r2SCAN+U predicts that VSb3(PO4)6 [P1, No. 1] has a hole mass 20° off the (010) normal of 40 m0. r2SCAN+rVV10 gives BiInCl4 [C2/c] a hole eff. mass (8° from bc-plane normal) of 0.75 m0, a mh at 8° to [001] of 2.8 m0 and a hole effective mass along the b axis of 3.3 m0. r2SCAN+U gives RbCr(CO3)2 [R-3, No. 148] a mh (∥ ab) of 4.5 m0 and a hole effective mass along [001] of 34 m0. r2SCAN predicts that NaPm(SO4)2 [P21/m] has a hole effective mass at 2 degrees from the crystallographic a direction of 2.3 m0 and a hole effective mass at 2° from the c* axis of 23 m0. r2SCAN+rVV10 predicts that Cs2O2 [Immm, No. 71] has a hole effective mass along [001] of 1.3 m0, a hole effective mass along the b axis of 1.6 m0 and an effective mass of holes in the a direction of 2.9 m0. r2SCAN predicts that Rb2TlIrO4 [I-4m2, No. 119] has a mh (∥ ab) of 3.3 m0 and a hole effective mass along [001] of 8.5 m0. r2SCAN+rVV10 gives KNaOsCl6 [P312] a mh (∥ ab) of 11 m0. r2SCAN gives Mg2Sc3TiS8 [R-3m, No. 166] a mh (∥ ab) of 4.3 m0 and a hole effective mass along [001] of 4.8 m0. r2SCAN+rVV10 predicts that Bi2Te3 [R3m, No. 160] has a mh (∥ ab) of 0.27 m0 and a hole effective mass along [001] of 0.28 m0. As measured, Bi2Te3 (R-3m) has a hole mass of 0.2 m_e (300 K). As measured, Bi2Te3 (rhombohedral, quintuple-layer structure, R-3m) has a hole mass of 0.08 m_e (in the basal plane, cyclotron resonance). r2SCAN+rVV10 gives KSrLaCl6 [P-31c] a mh (∥ ab) of 14 m0 and a hole effective mass along [001] of 2.4 m0. r2SCAN+U predicts that CrSbO4 [I41md, No. 109] has a mh (∥ ab) of 2.7 m0 and a hole effective mass along [001] of 4.2 m0. r2SCAN predicts that FrRb5F6 [C2/m, No. 12] has a mh* along [10−1] of 1.8 m0, a hole effective mass along the b axis of 31 m0 and a mh* along [101] of 32 m0. r2SCAN predicts that Sr6MgRu2O12 [C2/m] has a hole effective mass along the b axis of 3.0 m0, a hole effective mass at 3 degrees from the crystallographic a direction of 3.7 m0 and a hole effective mass at 3° from the c* axis of 6.2 m0. r2SCAN+U predicts that SrCoRuO5 [C2/c, No. 15] has a hole effective mass along [001] of 0.72 m0 and a hole effective mass along the b axis of 40 m0. r2SCAN+U predicts that CaTiTa(PO4)3 [R3c, No. 161] has a mh (∥ ab) of 18 m0 and a hole effective mass along [001] of 12 m0. r2SCAN gives Tm2Si2O7 [C2/m, No. 12] a hole effective mass at 31 degrees from the crystallographic a direction of 1.8 m0, a hole effective mass at 31° from the c* axis of 5.9 m0 and a hole effective mass along the b axis of 6.2 m0. r2SCAN predicts that Na3ErY2S6 [C2/m, No. 12] has an effective mass of holes in the a direction of 0.82 m0, a hole effective mass along the b axis of 0.83 m0 and an out-of-plane hole effective mass (⊥ ab) of 2.5 m0. r2SCAN gives NaBaB9O15 [R3c, No. 161] a mh (∥ ab) of 29 m0 and a hole effective mass along [001] of 16 m0. r2SCAN predicts that TlPdRhF6 [P312] has a mh (∥ ab) of 6.6 m0 and a hole effective mass along [001] of 3.0 m0. r2SCAN+U gives RbW3Cl9 [P-3, No. 147] a mh (∥ ab) of 7.1 m0 and a hole effective mass along [001] of 5.1 m0. r2SCAN+U predicts that CoTe2O5 [Pnma, No. 62] has an effective mass of holes in the a direction of 2.3 m0, a hole effective mass along the b axis of 5.0 m0 and a hole effective mass along [001] of 6.8 m0. r2SCAN+rVV10 predicts that C5H7Cl2N5O [Pnma, No. 62] has a hole effective mass along the b axis of 1.5 m0. r2SCAN gives Ca2SiO4 [P21/m, No. 11] a hole effective mass along the b axis of 1.5 m0 and a mh* along [101] of 2.8 m0. r2SCAN+U gives Li2MnRuO6 [C2] an effective mass of holes in the a direction of 1.4 m0 and a hole effective mass along the b axis of 2.6 m0.